First-principles data

At the DFT-PBEsol level, HgGeS(112̄0) surface (space group P3m1, trigonal) (slab thickness = 8.9 Å) shows a γ_surf of 0.23 J m⁻².
At the DFT-HSE06 level, AlCo₂Zr (space group Pm3̄m, cubic) shows a D(E) averaged from about 0.4 eV below to about 0.4 eV above EF of 0.417 states/eV per atom, a DOS spin polarization near EF of -17.68 % and a max. atomic spin moment ms of 1.638 Bohr magnetons.
At the HISS level, P substituting for Si in a sheet of SiC (2.78% P) shows an E_vac − E_CBM of 2.25 eV.
According to DFT (LDA), Al₃Ir (space group Cmcm, orthorhombic) has a D(E) averaged from about 0.4 eV below to about 0.4 eV above EF of 0.226 states/eV per atom.
According to DFT-HSE06, a neutral Ga-site vacancy in AlGaMgO₄ (space group C2/m, monoclinic) (pure-element reservoirs, 42-atom supercell) (remark: doubtful: it includes the strain energy of another functional's geometry) has a defect formation enthalpy ΔHf of 9.38 eV.
According to BEEF-vdW, ZrMnNa₂Se₄ (space group P2/m, monoclinic) (remark: not the ground state) has a max. atomic spin moment ms of 4.322 Bohr magnetons.
At the HSE12s level, FeTeO₃F(0 0 1) surface (space group P2₁/c, monoclinic) (slab thickness = 6.2 Å) (remark: not the ground state) shows an ionization energy of 6.80 eV.
According to DFT-r2SCAN, CuAg₄Mg₅ (space group P4/mmm, tetragonal) has a mean atomic volume of 17.4 Å³/atom.
According to DFT-HSE06, Ir₄Fe₃InO₁₄ (space group R3̄m, rhombohedral) (remark: not the ground state; doubtful) has a computed electronic band gap of 0.00 eV.
At the BEEF-vdW level, Cu-site Pd in CuCo₃ (space group P6̄m2, hexagonal) (12.5% Pd substitution) shows a D(E) averaged from about 0.4 eV below to about 0.4 eV above EF of 0.927 states/eV per atom, a DOS spin polarization near EF of -65.31 %, a net spin magnetic moment per cell of 39.27 Bohr magnetons and a max. atomic spin moment ms of 1.690 Bohr magnetons.
According to vdW-DF2, Sr2MgRhO6 (space group I4/m) (remark: not the ground state) has a D(E) averaged from about 0.4 eV below to about 0.4 eV above EF of 0.656 states/eV per atom.
At the DFT (LDA) level, Mo-site Fe (next to 6 S) in Mo₃WS₆Te₂ (space group P6̄m2, hexagonal) (sublattice concentration 1/9) (remark: doubtful: the moment doesn't fit the electron count, so bands are partly filled on this k-mesh) shows a computed E_LUMO − E_HOMO of 0.000 eV.
At the SevenNet-l3i5 (machine-learned potential) level, Zn₇Mg₅Ge₆O₂₄ (space group P1, triclinic) shows a transverse wave speed cT in a polycrystalline solid of 2.721 km s⁻¹ and a Debye temperature from elastic wave velocities of 380.3 K.
According to HSE06+D3(BJ), a sheet of BiSbSe₃ (space group Pmn2₁, orthorhombic) (number of layers: 3) (remark: doubtful) has an E_vac − E_CBM of 4.00 eV.
At the HSEsol level, Ga₅PtSc₃ (space group P6̄2m, hexagonal) shows a D(E) averaged from about 0.2 eV below to about 0.2 eV above EF of 0.184 states/eV per atom.
According to DFT-r2SCAN, Sn₂Pb₈S₈TeSe (space group Amm2, orthorhombic) has a heat of formation of -0.60 eV per atom.
At the DFT-PBEsol level, Pt₃Co₇Fe₄ (space group P4mm, tetragonal) shows a heat of formation of -0.03 eV per atom.
According to HISS, Ga₂Tb (space group P6/mmm, hexagonal) has a D(E) averaged from about 0.2 eV below to about 0.2 eV above EF of 0.346 states/eV per atom, a DOS spin polarization near EF of -14.87 % and a max. atomic spin moment ms of 6.120 Bohr magnetons.
At the DFT-PBEsol level, Ti2ZnN (space group P63/mmc) shows a D(E) averaged from about 0.4 eV below to about 0.4 eV above EF of 0.544 states/eV per atom.
According to r2SCAN+SOC, La₃GeS₂(112̄0) surface (space group P3̄m1, trigonal) (slab thickness = 10.6 Å) (remark: doubtful: it includes the strain energy of another functional's geometry) has a γ_surf of 1.09 J m⁻².
According to DFT-HSE06, HfFeCoGa (space group F-43m) has a D(E) averaged from about 0.4 eV below to about 0.4 eV above EF of 0.018 states/eV per atom.
According to r2SCAN+SOC, Sn₃InAg(0 0 1) surface (space group C2/m, monoclinic) (slab thickness = 17.4 Å) (remark: doubtful: it includes the strain energy of another functional's geometry) has a γ_surf of 0.48 J m⁻².
According to DFT-r2SCAN, a neutral Cs-site vacancy in MoKCs₂F₆ (space group Fm3̄m, cubic) (30 atoms/cell) has a mean outward relaxation of the nearest neighbours around the defect of 0.107 Å and a largest atomic shift in the host crystal of 0.160 Å.
At the DFT-r2SCAN level, ScAsS (space group P4/nmm, tetragonal) shows an a-axis lattice constant of 3.666 Å and a cell length c of 8.080 Å.
At the r2SCAN+rVV10 level, HgTl₂SiSe₄(1 0 0) surface (space group I4̄2m, tetragonal) (slab thickness = 11.9 Å) shows an E_vac − E_CBM of 4.29 eV.
In experiments on InCu4Mn (P63mc), the ordered moment is 4.5 μB (for Mn, at 22 K, by neutron diffraction). According to HSE12, InCu₄Mn (space group P6₃mc, hexagonal) has a D(E) averaged from about 0.4 eV below to about 0.4 eV above EF of 0.211 states/eV per atom, a DOS spin polarization near EF of 12.72 % and a max. atomic spin moment ms of 4.564 Bohr magnetons.
According to r2SCAN+D3(BJ), a sheet of BiSbSeTe₂ (space group Cm, monoclinic) (1 ML) has an ionization energy of 5.23 eV.
At the DFT-HSE06 level, N-site P (4-fold site) in VCa₂N₃ (space group Cmc2₁, orthorhombic) (sublattice concentration 1/18) shows a computed max. energy gap near EF of 2.867 eV and a computed E_LUMO − E_HOMO of 2.867 eV.
At the DFT-r2SCAN level, Sn₂Ti₂Sc₂N (space group I4/mmm, tetragonal) shows a D(E) averaged from about 0.2 eV below to about 0.2 eV above EF of 0.732 states/eV per atom.
According to PBEsol+SOC, V substituting for Ti in Y2TiInN (space group P4/mmm) (25% V) has a D(E) averaged from about 0.4 eV below to about 0.4 eV above EF of 0.657 states/eV per atom, a net spin magnetic moment per cell of 5.475 Bohr magnetons, a max. atomic spin moment ms of 1.814 Bohr magnetons and a magnitude of the largest atomic orbital magnetic moment of 0.036 Bohr magnetons.
According to DFT-PBEsol, Pd₄Ca₃Sr (space group P4/mmm, tetragonal) has a heat of formation of -0.56 eV per atom.
At the DFT-r2SCAN level, InZn₃Ca₄(1 0 0) surface (space group I4/mmm, tetragonal) (slab thickness = 10.4 Å) (remark: doubtful) shows a D(E) averaged from about 0.2 eV below to about 0.2 eV above EF of 0.512 states/eV per atom.